Task: estimate the RPBE result for BeGeAs₂ (space group R3m).
Answer: density of electronic states g(E) within roughly 0.2 eV on either side of the Fermi level 0.043 states/eV per atom

Task: estimate the PBE0@PBE result for a freestanding sheet of In₆Te₃SeS₂.
Answer: computed energy band gap 2.72 eV

Q: What does DFT-PBEsol give for Zr substituting for Hf in HfNbAlC (space group P-3m1) (1 in 8)?
A: The substitution energy E_sub is 0.03 eV.

Q: What does DFT-r2SCAN give for substitutional P on the As site (PAs) in ThCr2Si2-type BaRh₂As₂ (1 out of 10)?
A: The substitution energy E_sub is -0.40 eV.

Task: estimate the DFT-PBEsol result for the (001) surface of Sc2Pt (space group Pnma) (12.4 Å film) (remark: doubtful: it includes the strain energy of another functional's geometry).
Answer: surface energy γ 1.54 J m-2

Task: estimate the optB88-vdW result for substitutional Ta on the Ti site (TaTi) (site 3 of 3) in ZrTi₃O₈ (space group Pm) (1 out of 6).
Answer: computed width of the largest electronic gap close to E_F 3.047 eV and computed E_gap (HOMO-LUMO) 0.000 eV

Q: What does DFT-PBE give for substitutional C on the N site (CN) in germanium(IV) nitride (Ge₃N₄) (space group I4̄3d) (1 out of 16)?
A: The substitution energy E_sub is 2.04 eV.

Task: estimate the optB88-vdW result for the (001) face of anatase-type zirconium oxide (t_film = 13.3 Å).
Answer: computed energy band gap 2.96 eV
When bulk ZrO2 (phase not stated) is measured, the band gap is 5.8 eV (indirect).

Task: estimate the PBE+D3(BJ) result for a neutral S vacancy defect (VS) (site 3 of 4) in Nb₃SnS₈ (space group Imm2) (24 atoms/cell).
Answer: density of electronic states g(E) within roughly 0.4 eV on either side of the Fermi level 0.416 states/eV per atom

Task: estimate the DFT-PBEsol result for Hg₂ZnSeTe₂ (space group Imm2) (remark: doubtful).
Answer: Voigt–Reuss–Hill shear modulus 16.39 GPa, Young's modulus E in the Hill approximation 44.18 GPa, ν_H 0.348, longitudinal sound speed in the polycrystalline material 3.095 km/s, v_t (polycrystal) 1.494 km/s and θ_D from the mean sound velocity 160.6 K

Q: What does DFT-PBEsol give for the (100) surface of MnFe6 (space group C2/m) (8.7 Å film)?
A: The work function Φ is 4.41 eV.

Task: estimate the GLLB-SC result for Ga₂SeS (space group P6₃mc) (remark: doubtful).
Answer: CBM effective mass 0.50 m_e

Task: estimate the DFT-PBEsol result for the (112̄0) face of SnSi₂Ge₃ (space group P3m1) (4.1 Å film with H-terminated surfaces).
Answer: computed energy band gap 1.92 eV

Task: estimate the DFT-PBE result for the (100) surface of InGa2Al3Sb6 (space group C2) (6.7 Å film).
Answer: mean nearest-neighbour distance 2.703 Å, slab thickness d between the centres of the outermost atoms 5.235 Å and minimum distance between any two atoms 2.679 Å

Q: What does DFT-PBE give for a neutral N vacancy defect (VN) (site 4 of 6) in GaAl₅N₆ (space group Cm) (24 atoms/cell)?
A: The average outward relaxation of the first-neighbor shell around the defect is -0.061 Å and the maximum host-atom displacement is 0.149 Å.

Task: estimate the WC result for substitutional Pb on the Pt site (PbPt) in Mo₆IrPt (space group Pm3̄) (1 out of 4) (remark: doubtful: the average over energy may be far from the value at the Fermi level itself, and can even change the other way).
Answer: density of electronic states g(E) within roughly 0.4 eV on either side of the Fermi level 1.043 states/eV per atom

Q: What does rVV10 give for a sheet of GaAsP2Se6 (space group R3) (4 layers)?
A: The cleavage energy E_cl is 0.34 J m-2.

Q: What does DFT-PBE give for a neutral Ni vacancy in NiAs-type NiTe (space group P63/mmc) (under +0.5% of biaxial strain in the (0001) plane, 32-atom cell, Te-rich) (remark: doubtful: it includes the strain energy of another functional's geometry)?
A: The formation energy is -0.21 eV.

Task: estimate the DFT-PBEsol result for a neutral Ga vacancy defect (VGa) in gallium(III) phosphide (GaP) (space group R3̄m) (28-atom supercell, Ga-rich conditions).
Answer: formation energy 2.89 eV

Q: What does HSE06@PBE give for BaSrNF (space group R3m)?
A: The computed energy band gap is 2.65 eV.

Q: What does PET-MAD-S 1.6 (machine-learned potential) give for the (001) face of GeSi₃ (space group C2/m) (20.0 Å film with H-terminated surfaces)?
A: The surface energy γ relative to the bulk crystal and gas-phase H₂ is 0.597 J m-2.

Q: What does HSE06@PBE give for the (112̄0) face of wurtzite indium(III) phosphide (space group P6₃mc) (t_film = 8.4 Å)?
A: The computed direct band gap is 2.047 eV.
In experiments on InP (P63mc), the band gap is 1.42 eV (nanostructure, 300 K, photoluminescence).

Task: estimate the rSCAN result for the (010) surface of CsRbCu2O4 (space group Amm2) (7.6 Å film).
Answer: VBM depth below vacuum 3.96 eV

Q: What does r2SCAN+rVV10 give for Co substituting for Cr in CrAlO2Cl2 (space group Pmm2) (1 in 4)?
A: The total magnetic moment per cell is 11 Bohr magnetons and the largest atomic spin magnetic moment is 2.772 Bohr magnetons.